Computed values

compound	symmetry	case	theory	remark	result	experimental value
Mg4 O4 S1 Sr1	#12	-	r²SCAN	-	orientationally averaged electronic relative permittivity εr,∞ 3.621; mean long-wavelength refractive index 1.903	-
geikielite (MgTiO3)	R-3	-1.5% uniaxial strain along [0001]	GGA-PBEsol	-	wavenumber of the lowest-lying optical phonon at the Brillouin zone centre (negative if imaginary) 227.5 cm-1; directionally averaged lattice thermal conductivity κL at 300 K 12.19 W m⁻¹ K⁻¹; in-plane (⊥ c) lattice thermal conductivity at 300 K 12.59 W m⁻¹ K⁻¹; c-axis lattice thermal conductivity at 300 K 11.41 W m⁻¹ K⁻¹; mean κ_lat of the monoisotopic crystal at T = 300 K 12.31 W m⁻¹ K⁻¹	unstrained MgTiO3 (R-3): thermal conductivity 6.7 W/(m K) (ceramic, 298 K, 1.7% porosity)
Si6 Ta2 Ti1	#21	-	PET-MAD-S 1.6 (machine-learned potential)	without LO-TO splitting	highest phonon wavenumber at q = 0 (without LO–TO splitting) 384 cm-1	-
Cd1 Ga1 In1 Se2 Te2	#5	-	r²SCAN+SOC	-	cell volume per atom 31.5 Å^3/atom	-
Fe1 Ni1 Zr4	#123	-	PET-OMat-S (machine-learned potential)	-	wavenumber of the lowest-lying optical phonon at the Brillouin zone centre (negative if imaginary) 49.25 cm-1	-
ScAgAl	Amm2	-	OFR2	-	electronic DOS in a window of about ±0.4 eV centered on the Fermi energy 0.661 states/eV per atom	-
Al2 N4 Sn1 Zn1	#82	-	r²SCAN+D3(BJ)	without LO-TO splitting	highest phonon wavenumber at q = 0 (without LO–TO splitting) 725 cm-1	-
chalcopyrite CdSnP2	-	+2.25% [001]/[100] shear strain	MACE-MPA-0 (machine-learned potential)	without LO-TO splitting	highest phonon wavenumber at q = 0 (without LO–TO splitting) 314 cm-1	-
Pt1 S1 Se3 Zr1	#156	+1.5% (0001) biaxial strain	r²SCAN+D3(BJ)	-	wavenumber of the lowest-lying optical phonon at the Brillouin zone centre (negative if imaginary) 27.30 cm-1	-
Al2 V1	#65	cell parameters taken from TiAl2	WC	-	calculated energy band gap 0.00 eV	-
Mg6ZnO7	R-3m	-	GGA-PBEsol	-	wavenumber of the lowest-lying optical phonon at the Brillouin zone centre (negative if imaginary) 92.34 cm-1; orientationally averaged electronic relative permittivity εr,∞ 3.395; directionally averaged lattice thermal conductivity κL at 300 K 15.68 W m⁻¹ K⁻¹; in-plane (⊥ c) lattice thermal conductivity at 300 K 18.82 W m⁻¹ K⁻¹; c-axis lattice thermal conductivity at 300 K 9.378 W m⁻¹ K⁻¹; mean κ_lat of the monoisotopic crystal at T = 300 K 16.59 W m⁻¹ K⁻¹	-
Ti3O	Cmmm	-	HSE	-	wavenumber of the lowest-lying optical phonon at the Brillouin zone centre (negative if imaginary) 171.7 cm-1	-
Al2 Cu1 Li1 Se4	#121	-	HSE	without LO-TO splitting	highest phonon wavenumber at q = 0 (without LO–TO splitting) 417 cm-1	-
As4 Ga3 In1	#25	biaxially strained by +1% in the (010) plane, cell otherwise fixed	HSE	-	mean distance to the closest neighbouring atom 2.495 Å; minimum first-shell distance around As 2.466 Å; longest As bond length in the first coordination shell 2.635 Å	-
Ag1 Cl4 In1	#82	under 3 GPa pressure	LDA	-	wavenumber of the lowest-lying optical phonon at the Brillouin zone centre (negative if imaginary) 39.52 cm-1	-
Cd3 Te5 Zn2	#160	-	optB88-vdW	-	calculated energy band gap 0.59 eV	Zn0.40Cd0.60Te (alloy, F-43m): band gap 1.84 eV (film, 4.5 K, exciton photoluminescence plus binding energy)
Ge1 S1 Se1 Sn1	#8	-	LDA	-	bulk modulus B 39 GPa	-
AuBO2	Cc	-	HSE	-	calculated energy band gap 2.32 eV	-
Au1 Cl1 Na2	#225	-	EV93	-	effective mass of electrons 0.34 m_0	-
Ag1 Ga1 Se2	#166	cell parameters taken from AgInSe2	HSE	without LO-TO splitting	highest phonon wavenumber at q = 0 (without LO–TO splitting) 192 cm-1	unstrained Ag1 Ga1 Se2 (I-42d): highest zone-centre phonon 254.8 cm⁻¹ (Raman scattering)
C1 Ge1 Si8	#160	-	HSE	doubtful: it includes the strain energy of another functional's geometry	formation energy per atom 0.22 eV per atom	-
Hf2 Pb1	#139	-	LDA	without LO-TO splitting	highest phonon wavenumber at q = 0 (without LO–TO splitting) 145 cm-1	-
Mg4 Sr1	#87	-	SevenNet-l3i5 (machine-learned potential)	without LO-TO splitting	highest phonon wavenumber at q = 0 (without LO–TO splitting) 229 cm-1	-
Mg1 P2 Sn1	#122	+2.4% axial strain in the [110] direction	GGA-PBEsol	-	cell volume per atom 25.0 Å^3/atom	-